Calculated properties

At the MACE-MPA-0 (machine-learned potential) level, CaYO4 (Cm) shows a volume of 14.2 Å3/atom.
According to DFT-PBEsol, Ta₅Nb₄ (Fmmm) has a volume of 17.6 Å3/atom.
At the DFT-PBEsol level, WSTe (F4̄3m) shows a volume of 21.8 Å3/atom.
At the DFT-PBEsol level, MgPt₄Ni₄ (I4/mmm) shows a volume of 13.1 Å3/atom.
At the SevenNet-l3i5 (machine-learned potential) level, Hf3Ge2 (P4/mbm) shows a volume of 19.1 Å3/atom.
According to PET-MAD-S 1.6 (machine-learned potential), Zn2SnAs3 (Cc) has a volume of 24.1 Å3/atom.
At the MACE-MPA-0 (machine-learned potential) level, Co₃Pd (P6₃/mmc) shows a volume of 12.2 Å3/atom.
At the DFT-r2SCAN level, A-site-ordered perovskite Cu₃AgV₄O₁₂ shows a volume of 9.5 Å3/atom. Measurements on it find a volume of 9.64 Å³/atom (300 K, diffraction).
At the DFT-r2SCAN level, K₂HgSnSe₄ (I4̄2m) shows a volume of 29.1 Å3/atom. Measurements on K2HgSnSe4 (I-42m) find a volume of 28.27 Å³/atom (diffraction).
At the DFT-r2SCAN level, Ni3GeSe4 (I-42m) shows a volume of 19.7 Å3/atom.
According to PET-MAD-S 1.6+D3(BJ) (machine-learned potential), FrSnAs (P6₃mc) has a volume of 36.7 Å3/atom.
At the AM05 level, ordered Hg₀.₅Zn₀.₅S₀.₅Se₀.₅ (P222₁) shows a volume of 24.4 Å3/atom.
At the DFT-r2SCAN level, HfIrSb (P4̄2m) shows a volume of 21.4 Å3/atom.
At the DFT-HSE06 level, Ga₃BP₄ (Pmm2) shows a volume of 17.8 Å3/atom.
At the PET-OMAD-S (machine-learned potential) level, Pd3S (Cmcm) shows a volume of 15.1 Å3/atom.
According to MACE-MPA-0 (machine-learned potential), FeTa2O6 (C2/m) has a volume of 12.9 Å3/atom. As measured, FeTa2O6 (P42/mnm) has a volume of 11.52 Å³/atom (diffraction).